{"compound": "K2NaLiO2", "space_group": "Ibam, no. 72", "method": "DFT-r2SCAN", "mean electron effective mass [electron masses]": 0.45}
{"compound": "K3Al2(PO4)3", "space_group": "Pna21", "method": "DFT-r2SCAN", "mean electron effective mass [electron masses]": 0.55}
{"compound": "Sr2Mg(BO3)2", "space_group": "R-3m, no. 166", "method": "DFT-r2SCAN", "mean electron effective mass [electron masses]": 0.53}
{"compound": "Li2Zr2CoIrSn2", "space_group": "P-4m2", "method": "DFT-r2SCAN", "mean electron effective mass [electron masses]": 2.20}
{"compound": "Nb2WO6", "space_group": "P42/mnm, no. 136", "method": "r2SCAN+U", "mean electron effective mass [electron masses]": 1.10}
{"compound": "Rb2Zr(AsO4)2", "space_group": "P-3", "method": "DFT-r2SCAN", "mean electron effective mass [electron masses]": 1.00}
{"compound": "C20H16CoN6O10", "space_group": "P-1", "method": "r2SCAN+rVV10", "mean electron effective mass [electron masses]": 36.00}
{"compound": "MoSe2", "space_group": "P-6m2, no. 187", "method": "r2SCAN+rVV10", "mean electron effective mass [electron masses]": 0.75, "measured": "MoSe2 (1H monolayer, P63/mmc): electron mass 0.8 m_e (monolayer, temperature dependence of Shubnikov-de Haas oscillation amplitude)"}
{"compound": "KNaAgSb", "space_group": "P21/m, no. 11", "method": "r2SCAN+rVV10", "mean electron effective mass [electron masses]": 0.33}
{"compound": "RaBi2F8", "space_group": "C2/m, no. 12", "method": "DFT-r2SCAN", "mean electron effective mass [electron masses]": 1.10}
{"compound": "Na3Cd2NpS6", "space_group": "C2/m, no. 12", "method": "DFT-r2SCAN", "mean electron effective mass [electron masses]": 4.90}
{"compound": "narsarsukite (Na2TiSi4O11)", "method": "DFT-r2SCAN", "mean electron effective mass [electron masses]": 2.60}